{"formula": "HfZr2Ti3N6", "sg": "Cm, monoclinic", "case": "biaxially strained by +1.5% in the (001) plane", "xc": "MACE-MPA-0 (machine-learned potential)", "strain energy [meV/atom]": 7.484, "half-trace of the in-plane stress tensor (compression negative) [GPa]": 7.169}
{"formula": "In2MnFeO6", "sg": "P-6m2, hexagonal", "case": "biaxially strained by +3% in the (0001) plane", "xc": "GGA-PBEsol", "atomic volume [Å³/atom]": 12.0}
{"formula": "sinoite (Si2N2O)", "case": "under uniaxial strain of +1% in the [001] direction", "xc": "PET-OMat-S+D3(BJ) (machine-learned potential)", "atomic volume [Å³/atom]": 12.0, "expt.": "unstrained Si2N2O (Cmc21): volume = 11.81 Å³/atom (diffraction)"}
{"formula": "Hf4AlGa", "sg": "P4/nbm", "xc": "PET-MAD-S 1.6 (machine-learned potential)", "enthalpy of formation [eV/atom]": -0.40}
{"formula": "InGaNAs", "sg": "Pmm2, orthorhombic", "case": "biaxially strained by -1% in the (100) plane", "xc": "GGA-PBEsol", "longest center-to-vertex distance in the N coordination polyhedron [Å]": 2.212, "strain along the (100) plane normal [%]": 1.278}
{"formula": "Si6C5Ge", "sg": "P3m1, trigonal", "case": "at 4.5 GPa", "xc": "GFN1-xTB (tight binding)", "N(E) within ~0.4 eV of EF [states/eV per atom]": 0.182}
{"formula": "InAlSb2", "sg": "P3m1", "xc": "GGA-PBEsol", "atomic volume [Å³/atom]": 31.7}
{"formula": "BaSrZrNbO6", "sg": "F-43m, cubic", "xc": "LDA", "N(E) within ~0.2 eV of EF [states/eV per atom]": 0.203}
{"formula": "HfZr3O8", "sg": "P-4m2", "case": "+1.5% biaxial strain in the (001) plane", "xc": "PBE0@PBE", "calculated Eg^dir [eV]": 6.685}
{"formula": "Cu2GaAlSe4", "sg": "I-4, tetragonal", "case": "under uniaxial strain of -1.5% in the [001] direction", "xc": "GGA-PBE", "unit cell dimension a [Å]": 5.696, "unit-cell edge length c [Å]": 11.05, "density [g/cm^3]": 5.000, "mean distance to the closest neighbouring atom [Å]": 2.436, "shortest Se–neighbor distance in the first coordination shell [Å]": 2.431, "longest center-to-vertex distance in the Se coordination polyhedron [Å]": 2.465}
{"formula": "BaCaTi2O6", "sg": "P4/mmm, tetragonal", "case": "(001) biaxial strain, ε∥ = +1.5%, ε⊥ = 0", "xc": "rigid-ion Morse (force field)", "remark": "without LO-TO splitting", "highest Γ-point phonon frequency [cm-1]": 739}
{"formula": "InGa3TeSe3", "sg": "P3m1, trigonal", "xc": "r2SCAN+D4", "atomic volume [Å³/atom]": 27.3}
{"formula": "LiAg", "sg": "Pm-3m, cubic", "case": "same cell size and shape as LiIn", "xc": "PW91", "remark": "doubtful", "Fermi-surface average of vF [10⁵ m/s]": 9.130}
{"formula": "AlBAs2", "sg": "I2_12_12_1, orthorhombic", "case": "under uniaxial strain of -2% in the [001] direction", "xc": "r²SCAN", "atomic volume [Å³/atom]": 17.8}
{"formula": "Sr2TiMnO6", "sg": "Fm-3m, cubic", "xc": "GGA-PBE", "remark": "doubtful", "hole effective mass (harmonic mean over directions) [m_e]": 2.829}
{"formula": "SrPbZr2O6", "sg": "I-42m", "case": "+1.5% biaxial strain in the (001) plane", "xc": "HSE03", "calculated bandgap [eV]": 4.32}
{"formula": "ScGaAl2N4", "sg": "Cm, monoclinic", "case": "biaxially strained by +2.4% in the (010) plane", "xc": "MACE-MPA-0 (machine-learned potential)", "strain energy [meV/atom]": 12.94, "half-trace of the in-plane stress tensor (compression negative) [GPa]": 7.210}
{"formula": "ScCuCr2S4", "sg": "P4/mmm, tetragonal", "case": "at 2.5 GPa", "xc": "LDA", "largest local spin magnetic moment μ_spin [μ_B]": 0.001}
{"formula": "TiNbAl2", "sg": "Fm-3m, cubic", "case": "same cell size and shape as TiNbRu2", "xc": "optB88-vdW", "N(E) within ~0.2 eV of EF [states/eV per atom]": 0.918, "Fermi-surface average of vF [10⁵ m/s]": 3.531}
{"formula": "Ti3C2Si", "sg": "P63/mmc", "case": "+1% uniaxial strain along [1-100], other dimensions held", "xc": "GGA-PBEsol", "calculated bandgap [eV]": 0.00, "expt.": "unstrained Ti3C2Si (P63/mmc): band gap = 0 eV (a metal, no gap)"}
{"formula": "ordered Ge0.5Si2.5N4", "sg": "I-4, tetragonal", "case": "+1.5% strain along [110], no Poisson relaxation", "xc": "GFN1-xTB (tight binding)", "strain energy [meV/atom]": 2.574, "uniaxial stress (tension positive) [GPa]": 5.152}
{"formula": "InScN2", "sg": "P-4m2", "xc": "PET-OMAD-S (machine-learned potential)", "remark": "without LO-TO splitting", "highest Γ-point phonon frequency [cm-1]": 585}
{"formula": "Ga2AlAs3", "sg": "P3m1, trigonal", "case": "biaxially strained by -2.25% in the (0001) plane", "xc": "GW (G₀W₀@PBE)", "calculated Eg^dir [eV]": 1.811}
{"formula": "TiWSi4", "sg": "Amm2, orthorhombic", "xc": "r²SCAN", "atomic volume [Å³/atom]": 13.9}